DFT results

## Ga2B2As3Sb [R3m], on the lattice of Ga2B2P3Sb
HSEsol results
theoretical band gap: 0.80 eV

## RbSrSbCl$_{6}$ [P312]
r2SCAN results
theoretical band gap: 3.89 eV

## rutile titania [P4$_{2}$/mnm]
r2SCAN results
theoretical band gap: 2.21 eV
observed: band gap 3.0 eV (rutile)

## Hf$_{2}$Ge [I4/mcm], under uniaxial strain of +4.5% in the [100] direction
HSE06 results
theoretical band gap: 0.00 eV
observed: unstrained Hf2Ge (I4/mcm): band gap 0 eV (metallic, no gap)